First-principles data

KZnSb [P6_3/mmc] / AFQMC on the volume (with the RPA's size correction) / auxiliary-field QMC bulk modulus B 23 GPa / V_AFQMC 30.65 Å³ per atom / relative change in cell volume on going from DFT to auxiliary-field QMC -1.7 %; vs expt.: volume 31.24 Å³/atom (diffraction)
Gd4SnSe3 [R-3m] / DFT-HSE06 / calculated electronic band gap 0.00 eV